With anisotropic Eliashberg theory in r²SCAN, we obtain for ordered Ba₀.₅Ca₀.₅Cd₂ (P6/mmm) an anisotropic Migdal–Eliashberg critical temperature Tc calculated with r²SCAN of 1.5 K.

With r²SCAN+rVV10 with independent particles and HSE06's gap, at long wavelengths, we obtain for 3R β-copper(I) thiocyanate (R3m) an IPA birefringence Δn(0) in the static limit of 0.628 and a n(0) (IPA) of 2.15.

Calculations on SrScO(BO₃) (Pnma) with DFT-r2SCAN yield a ΔHf of -3.31 eV atom⁻¹.

With DFT-HSE06, we obtain for Sn₂Te₃ (Pnma) a calculated minimum direct band gap of 0.39 eV, a crystal density of 6.12 g/cm3 and an energy above the convex hull of competing phases of 47 meV/atom.

Calculations on CaZnSnSe₄ (Ama2) (temperature: 300, mass of: Ca, mass: 87.6) with Boltzmann equation in PET-MAD, on a structure that the potential relaxed and DFT didn't, with Ca's mass set to 87.6 yield an off-diagonal share of the phonon thermal conductivity at 300 K (BTE, machine-learned force field, mass of one atomic species changed) of 17.06 %, a relative contribution of four-phonon processes to the scattering of heat-carrying modes at 300 K, from the Boltzmann transport equation with a machine-learned potential and one element's atomic mass modified of 12.1 %, a κ-weighted median phonon MFP at 300 K with mass substitution on one element (Boltzmann transport, ML force field) of 12.2 nm, an a-axis phonon thermal conductivity κph at T = 300 K (Boltzmann transport, machine-learned force field, one element's mass artificially changed) of 0.64 W/(m·K), a lattice thermal conductivity along the b axis at 300 K from the Boltzmann transport equation using a machine-learning potential with the atomic mass of one element changed of 0.77 W/(m·K) and a κ_lat,c (300 K, BTE, ML potential, mass substitution on one element) of 1.04 W/(m·K).

With r²SCAN+rVV10, we obtain for Ba₆Rh₂Ag (P3̄1m) a crystal density of 4.83 g/cm3, an energy above the convex hull of competing phases of 30 meV/atom, an energy of cohesion of 3.31 eV atom⁻¹ and an electronic density of states at the Fermi level N(EF) of 0.72 per eV per atom.

With DFT-r2SCAN, we obtain for Ba₃LaTl₄ (P4/mmm) a bulk modulus K of 30 GPa.

Calculations on MgMnZr₂O₆ (R3) with DFT-r2SCAN yield a ΔHf of -3.17 eV atom⁻¹.

With DFT-r2SCAN, we obtain for NdMg₅Bi₄ (P3̄m1) a bulk modulus K of 42 GPa.

With HSE06+D3, we obtain for Ge₂Te₃ (P3̄1m) (remark: without scattering by electrons) an a-axis lattice thermal conductivity at 300 K (BTE, HSE06) of 2.13 W/(m·K), a BTE-calculated LTC along the b axis at 300 K using HSE06 of 2.13 W/(m·K), a component of the lattice thermal conductivity tensor along c at 300 K (DFT-HSE06, BTE) of 1.53 W/(m·K), a lattice thermal conductivity along the most conductive direction at 300 K from the Boltzmann transport equation with HSE06 of 2.13 W/(m·K) and a directionally averaged lattice thermal conductivity κL of the isotopically pure crystal at 300 K from the HSE06 phonon BTE of 1.95 W/(m·K).

With DD-r²SCANH with spin-orbit coupling, we obtain for pyrite-type CdS₂ a calculated band-gap energy of 2.53 eV.

With DFT-HSE06, we obtain for CaLaMgTaO₆ (Pc) a cell volume per atom of 12.3 Å3/atom.

Calculations on beta-diniobium nitride (P3̄1m) with r²SCAN+rVV10 yield a bulk modulus K of 276 GPa.

Calculations on pentaniobium trisilicide (Nb₅Si₃) (I4/mcm) with DFT-r2SCAN yield a cell volume per atom of 16.1 Å3/atom. When it is measured, the volume is 16.03 Å³/atom (diffraction).

Calculations on gallium(III) telluride (Ga₂Te₃) (Cc) with the Wannier-Mott model (on r²SCAN's masses and permittivity) (remark: by the Wannier-Mott model) yield a calculated Eb of the optical-gap exciton of 0.02 eV.

Calculations on Ga₂GeTe (I4̄2d) with G0W0 with spin-orbit coupling yield a calculated band-gap energy of 0.81 eV.

Calculations on Nb₂VB₆ (P6/mmm) with r²SCAN+rVV10 yield a crystal density of 6.39 g/cm3, an energy above the convex hull of competing phases of 10 meV/atom, an energy of cohesion of 7.02 eV atom⁻¹ and an electronic density of states at the Fermi level N(EF) of 0.35 per eV per atom.

Calculations on Mn₄OF₆ (P4₂/nmc) with r²SCAN+U yield a largest atomic magnetic moment of 4.18 μ_B, a magnetization of 0.00 T and an energy change from FM to the most stable non-FM ordering of -25 meV per magnetic atom.

Calculations on Bi₂O₂(SO₄) (C2/c) with DFT-r2SCAN yield a highest principal lattice thermal conductivity (LTC) at 300 K from an r2SCAN phonon BTE calculation of 1.73 W/(m·K).

Calculations on calcite-type gallium borate(101̄4) surface (R3̄c) with DFT-r2SCAN yield an ionization potential of 7.78 eV.

With r²SCAN, harmonic, we obtain for Tl2Cr3Te6 (C2/m) a phonon cutoff frequency from r2SCAN of 228 cm^-1, an ω_min at cell-doubling q-points (r2SCAN, negative if imaginary) of 23 cm^-1, a ratio of the frequencies just above and just below the lowest phonon gap in r2SCAN (1 for a gapless spectrum) of 1.57 and a CV per unit volume at 298 K (r²SCAN, harmonic) of 1.326 MJ/(m³·K).

Calculations on CaSe₃O₈ (C2/c) with DFT-HSE06 yield a total magnetic moment per atom of 0.00 μ_B/atom.

Calculations on scheelite-type zirconium silicate with the Bethe-Salpeter equation (on r²SCAN's bands) yield a BSE binding energy of the lowest singlet exciton of 0.978 eV, a ΔEST of 120.7 meV, a polarization-maximized oscillator strength of the lowest bright excitonic transition of 2.9 per nm³, a total oscillator strength f_tot of the first bright exciton of 1.92 per nm³, an E(first non-dark singlet) − E(S1) of 0.000 meV and an energy separation from S1 to the first bright excitonic state of 0.000 meV.

With harmonic phonons (r²SCAN+U, with PBEsol+U's Born charges), we obtain for NaGdCu₆O₈ (Pm3̄) (element: Cu) a lowest optical phonon frequency at Γ from r2SCAN+U (negative if imaginary) of 143 cm^-1, a r2SCAN+U maximum zone-center phonon frequency without the nonanalytic correction of 567 cm^-1, a r2SCAN+U frequency of the lowest cell-doubling zone-boundary phonon (imaginary modes listed as negative) of 50 cm^-1, a largest imaginary phonon frequency (r2SCAN+U, reported as negative, 0 if none) of 0 cm^-1, a maximum phonon frequency (r2SCAN+U) of 583 cm^-1 and a centroid of the r2SCAN+U phonon DOS of 317 cm^-1.

With DFT-PBEsol, we obtain for Ta₅V(010) surface (Cmmm) a work function Φ of 4.84 eV.

Calculations on SrZn₂O₃ (P2₁2₁2₁) with DFT-r2SCAN yield a crystal density of 4.81 g/cm3, an energy above the convex hull of competing phases of 142 meV/atom and an energy of cohesion of 4.16 eV atom⁻¹.

Calculations on BaCuSb (P6₃/mmc) with DFT-r2SCAN yield a bulk modulus K of 49 GPa.

Calculations on MnAsO4 (P21/c) with r²SCAN+U yield a total magnetic moment per atom of 0.67 μ_B/atom.

With DFT-r2SCAN, we obtain for Sr₂CdAs₂ (Cmc2₁) a crystal density of 5.01 g/cm3, an energy above the convex hull of competing phases of -77 meV/atom and an energy of cohesion of 3.23 eV atom⁻¹.

Calculations on Li₂BeI₄(211) surface (I4̄2m) with r²SCAN+rVV10 yield a surface energy of 0.21 J/m².

Calculations on Pd2In3 (P-3m1) with DFT-r2SCAN yield an electron–phonon coupling constant times mean square phonon energy of 42.4 meV² and a logarithmic average phonon frequency ω_log in r2SCAN, including any spin-orbit correction of 11.3 meV.

With DFT-r2SCAN, we obtain for the (110) surface of YRh2B2C (I4/mmm) a work function Φ of 3.79 eV.